Simulation summary

## hcp hafnium
MACE-MPA-0 (machine-learned potential) results
shear modulus (Hill average): 50.49 GPa
Young's modulus (Hill average): 132.7 GPa
elastic constant C11: 168.0 GPa
elastic constant C12: 81.86 GPa
elastic constant C13: 89.83 GPa
elastic constant C33: 221.6 GPa
experiment: shear modulus 54.7 GPa (298 K, ultrasonic interferometry), Young's modulus 138 GPa (hexagonal, 298 K), C11 181 GPa (hcp, single crystal), C12 77.2 GPa (single crystal, 298 K), C13 66 GPa (experimental value quoted from Landolt-Börnstein), C33 196.9 GPa (single crystal, 300 K)

## RuCoPtSi6 (space group Cmmm)
MACE-MPA-0 (machine-learned potential) results
shear modulus (Hill average): 22.38 GPa
Young's modulus (Hill average): 63.96 GPa
highest zone-centre vibration of the computed cell: 360.2 cm⁻¹
energy relative to the I4mm order: -1.644 meV/atom